First-principles data

[SevenNet-l3i5 (machine-learned potential)] rhombohedral ordered In0.5Al0.5P0.5Sb0.5 (R3m), (0001) plane strained biaxially by +2%, remaining dimensions unchanged: minimum optical phonon frequency ω_min at the Γ point (imaginary modes negative) = 60.66 cm⁻¹
[PBE] trigonal C6PbSi5 (P3m1), (0001) biaxial strain, ε = -2.4%: cell length a = 3.118 angstrom, unit-cell edge length c = 15.98 angstrom, crystal density = 5.179 g/cc, mean nearest-neighbour distance = 1.904 angstrom, min. Pb–1NN distance = 2.130 angstrom, maximum distance from Pb to its first-shell neighbors = 2.306 angstrom
[revTPSS] γ-silicon nitride (Fd-3m): CBM effective mass = 0.38 m_e [experimental value: Si3N4 (amorphous): electron mass = 0.5 m_e (film, approximate value)]
[PBE] wurtzite GaSb (P63mc), -1.5% uniaxial strain along [0001]: minimum optical phonon frequency ω_min at the Γ point (imaginary modes negative) = 34.36 cm⁻¹
[LDA (VWN)] tetragonal MnCo intermetallic (P4/mmm), (110) plane strained biaxially by -3%, remaining dimensions unchanged: calculated band-gap energy = 0.00 eV
[PW91] monoclinic hafnium tungsten titanium oxide (Hf2WTiO8) (Pm), (001) plane strained biaxially by -2.4%, remaining dimensions unchanged: net magnetic moment μ = 0.00 Bohr magnetons per atom
[MACE-MPA-0 (machine-learned potential)] Pb2NiWO6 (Fm-3m), +2% uniaxial strain along [001]: V/N = 13.2 A^3/atom
[PET-MAD-S 1.6 (machine-learned potential)] tetragonal calcium zirconium indium nitride (Ca3Zr3In2N2) (P-4m2): bulk modulus B = 86 GPa
[PBEsol] monoclinic tantalum tungsten niobium phosphide (TaWNbP3) (Cm): ΔH_f = -0.88 eV per atom
[PET-OMAD-S (machine-learned potential)] LiMg2Pt (Fm-3m), -1% biaxial strain in the (111) plane: ΔE vs. the undeformed cell = 1.665 meV/atom, average of the two in-plane principal stresses (tension taken as positive) = -1.673 GPa
[SevenNet-l3i5 (machine-learned potential)] cubic manganese aluminum carbide (Mn3AlC) (Pm-3m), at a pressure of 10 GPa: V/N = 10.6 A^3/atom
[MACE-MPA-0 (machine-learned potential)] orthorhombic ordered PtGe0.5Si0.5 (Pmc2_1), (001) biaxial strain, ε = -0.75%: ΔE vs. the undeformed cell = 1.233 meV/atom, average of the two in-plane principal stresses (tension taken as positive) = -1.659 GPa
[LDA] trigonal BrIPb (P3m1): bulk modulus B = 20 GPa
[rSCAN] rutile germanium dioxide (P4_2/mnm): calculated lowest direct band-gap energy E_dir = 2.459 eV [experimental value: band gap = 4.68 eV (rutile, 10 K, optical absorption)]
[PBE] YPdCd (F-43m): Voigt-Reuss-Hill Poisson ratio ν_VRH = 0.378, longitudinal sound velocity v_l (polycrystalline) = 3.694 km s⁻¹, transverse elastic wave velocity in the polycrystal = 1.637 km s⁻¹, θ_D from the mean sound velocity = 188.7 K
[r2SCAN] BaSrTi2O6 (Pmm2), +1.6% uniaxial strain along [001]: cell length a = 3.923 angstrom, unit-cell edge length b = 5.621 angstrom, unit-cell edge length c = 5.716 angstrom, crystal density = 5.489 g/cc, mean nearest-neighbour distance = 2.068 angstrom, min. O–1NN distance = 1.873 angstrom
[MACE-MPA-0 (machine-learned potential)] zinc blende cadmium selenide: V/N = 30.3 A^3/atom [experimental value: CdSe (P63mc): volume = 28.05 Å³/atom (diffraction)]
[PBE] rhombohedral C5Si4Ti (R3m): CBM effective mass = 0.93 m_e
[r2SCAN] monoclinic silver vanadium manganese oxide (Ag4VMn3O8) (P2/m): maximum spin magnetic moment on a single atom = 3.850 μB
[PBEsol] rhombohedral ordered Ta1.5Nb1.5Si (R32): crystal density = 11.21 g/cc, mean nearest-neighbour distance = 2.608 angstrom, cell length a = 7.166 angstrom, unit-cell edge length c = 8.776 angstrom, mean distance between the silicon site and the 12 closest atoms = 2.832 angstrom
[WC] VFeSb (F-43m): V/N = 15.9 A^3/atom
[WC] HfSnO4 (Cmmm), at 5 GPa: V/N = 12.1 A^3/atom
[PET-OMat-S (machine-learned potential)] orthorhombic tantalum tungsten oxide (TaW2O8) (Amm2): V/N = 12.2 A^3/atom
[r2SCAN+rVV10] Ge4SSeTe2 (Pm), -0.8% biaxial strain in the (001) plane: V/N = 25.1 A^3/atom
[PBE+D3(BJ)] Sb2Se3 (Pnma): cell length a = 11.68 angstrom, unit-cell edge length b = 3.989 angstrom, unit-cell edge length c = 11.31 angstrom, crystal density = 6.056 g/cc, mean nearest-neighbour distance = 2.692 angstrom, min. Sb–1NN distance = 2.641 angstrom [experimental value: a = 11.68 Å (300 K, on the paper's own axes), density = 5.81 g/cm³ (orthorhombic, 298 K)]
[r2SCAN] orthorhombic BaHfO6SnSr (Pmmm): CBM effective mass = 0.36 m_e
[r2SCAN] Ba2SO (P4/mmm): ΔH_f = -2.39 eV per atom
[r2SCAN] hexagonal As2CCa3Ti (P-6m2): ΔH_f = -0.56 eV per atom
[PBEsol+U] cubic FeLaNaO6Ta (F-43m), at a pressure of 9 GPa: maximum spin magnetic moment on a single atom = 4.307 μB
[LDA] Co2NiGe6 (P-3m1): crystal density = 7.881 g/cc, mean nearest-neighbour distance = 2.384 angstrom, cell length a = 3.944 angstrom, unit-cell edge length c = 9.579 angstrom, average distance from the Ge site to its first coordination shell = 2.532 angstrom
[PBEsol] monoclinic ordered Ge2.5Si0.5N4 (Pm), (001) biaxial strain, ε = -1.2%: ΔE vs. the undeformed cell = 3.996 meV/atom, average of the two in-plane principal stresses (tension taken as positive) = -4.481 GPa
[r2SCAN] orthorhombic CGe2Si5Sn2 (Imm2), at a pressure of 3 GPa: DOS(E_F) = 0.123 states/eV per atom